DFT results

According to r2SCAN+rVV10, SrGa2Te4 in I422 has a volume of 32.5 Å^3/atom. When SrGa2Te4 (Cccm) is measured, the volume is 32.54 Å³/atom (diffraction).